MgCd3SeTe3 in R3m
functional: r2SCAN
B0: 42 GPa

C16H22Br6F2N2Sn in P-1
functional: rVV10
isotropic shear modulus μ (Hill approximation): 3.48 GPa
VRH Young's modulus: 9.58 GPa
Poisson's ratio (Voigt–Reuss–Hill average): 0.375

Ba2FeCuO4 in C2/m, at 4.5 GPa
functional: PBEsol
largest single-site spin moment (m_max): 2.315 μB

PdO2F2 in P-1, No. 2, at 2 GPa
functional: LDA
calculated band gap Eg: 1.03 eV

beta′-TaRu, +0.5% biaxial strain in the (100) plane
functional: WC
density of states within about 0.2 eV of the Fermi energy: 1.014 states/eV per atom
mean Fermi speed: 4.805 10⁵ m/s

ferroelectric LiTaO3, +3.38% shear strain between [0001] and [11-20]
functional: HSE06+BSE
binding energy of the lowest zero-momentum exciton: 0.509 eV
refractive index at 589 nm including excitonic effects: 2.286
lab value: unstrained LiTaO3 (R3c): refractive index = 2.18

BaGaGeF in P4/nmm, No. 129
functional: optB88-vdW
calculated band gap Eg: 0.00 eV

C10H7Sb3 in P-1, No. 2, at 1.5 GPa
functional: r²SCAN+D3(BJ)
atomic volume: 13.3 A^3/atom

La3Zn4Si2 in P-62m, No. 189
functional: HSEsol+SOC
calculated band gap Eg: 0.00 eV

Mg2Ti4CN in P-3m1, No. 164
functional: rMS-RPBEl
density of states within about 0.2 eV of the Fermi energy: 0.641 states/eV per atom

BaSrAgAs in F-43m, No. 216
functional: PBEsol
remark: doubtful
static εr: 56.5

RbLaS2 in P63/mmc, on the lattice of RbYbS2
functional: HSE06
calculated band gap Eg: 3.05 eV
lab value: RbLaS2 (R-3m): optical gap = 3.84 eV (at room temperature, from photoluminescence excitation spectra, on an Eu-doped single crystal)

ordered Ga0.5Al0.5As in R3m, No. 160
functional: PBEsol
average electron effective mass: 0.06 m_0

TiWO5 in Amm2, No. 38, -3% biaxial strain in the (010) plane
functional: r2SCAN
length of lattice vector a: 3.649 angstrom
unit cell dimension b: 3.864 angstrom
lattice parameter c: 12.34 angstrom
mass per unit volume: 5.950 g/cm³
⟨dNN⟩: 1.861 angstrom
min. Ti–1NN distance: 1.831 angstrom

Co5Al4Ge in P4/mmm, No. 123
functional: MACE-MPA-0 (machine-learned potential)
formation energy per atom: -0.50 eV per atom

SnGeSi4 in Cm, No. 8
functional: AM05
calculated band gap Eg: 0.34 eV

SrLaRu2Si2 in P4mm, No. 99
functional: PET-OMAD-S (machine-learned potential)
isotropic shear modulus μ (Hill approximation): 44.48 GPa
VRH Young's modulus: 105.7 GPa
C11: 166.0 GPa
C12: 61.34 GPa
C13: 24.43 GPa
C33: 52.34 GPa

Hf3S2Te4 in P3m1
functional: HSE06+D3(BJ)
calculated band gap Eg: 0.00 eV

TiZrPtS6 in P3m1, at 1 GPa
functional: HSE06+D3(BJ)
calculated lowest direct bandgap: 0.932 eV

HgFeRh4Al2 in P4/mmm
functional: r2SCAN
atomic volume: 14.2 A^3/atom

Rb3SbF6 in R3, No. 146, -2% biaxial strain in the (0001) plane
functional: HSE06+BSE
binding energy of the lowest zero-momentum exciton: 1.844 eV
photon energy of the first optically allowed exciton resonance: 3.775 eV
refractive index at 589 nm including excitonic effects: 1.658

TiAg5 in Cmmm, No. 65, on the lattice of MnAg5
functional: r²SCAN+rVV10
density of states within about 0.2 eV of the Fermi energy: 0.532 states/eV per atom
near-EF spin polarization: 21.51 %
largest single-site spin moment (m_max): 1.263 μB

K5AuBi2 in R-3m
functional: revM11
calculated band gap Eg: 4.38 eV

Y4Ru4Ga in C2/m
functional: r²SCAN+rVV10
calculated band gap Eg: 0.00 eV

LaZrPd6 in P4/mmm, +1.5% uniaxial strain along [100], other dimensions held
functional: MACE-MPA-0 (machine-learned potential)
strain energy Es: 2.804 meV atom⁻¹
uniaxial stress (tension positive): 3.338 GPa

Ag2CuInS4 in Ama2, No. 40
functional: N12
density of states within about 0.4 eV of the Fermi energy: 0.676 states/eV per atom

Co4CuIn3 in P4/mmm, No. 123
functional: PET-OMat-S (machine-learned potential)
lowest zone-center optical phonon frequency (negative if imaginary): 76.02 1/cm

HfSn2SSe5 in P3m1, No. 156, +1.5% uniaxial strain along [1-100], other dimensions held
functional: HSE06+D3
calculated lowest direct bandgap: 1.745 eV
direction-averaged hole mass mh (harmonic mean): 0.519 m_0
strain energy Es: 1.998 meV atom⁻¹
uniaxial stress (tension positive): 1.696 GPa

Pb3WO6 in Fm-3m, No. 225, at 3 GPa
functional: r2SCAN
length of lattice vector a: 8.540 angstrom
mass per unit volume: 9.614 g/cm³
⟨dNN⟩: 2.179 angstrom
mean first-shell distance ⟨R⟩ for the Pb site: 2.894 angstrom

BaSb4O6 in P4/mmm
functional: r²SCAN+rVV10
refractive index at a wavelength of 193 nm: 1.868
193 nm extinction coefficient: 1.677

ScRhSnAl4 in P4/mmm, No. 123, +0.5% biaxial strain in the (100) plane
functional: r2SCAN
atomic volume: 18.0 A^3/atom

BaFeCoP2 in C2, No. 5
functional: SevenNet-l3i5 (machine-learned potential)
vt (polycrystal): 2.771 km/s
Debye temperature from elastic constants: 350.6 K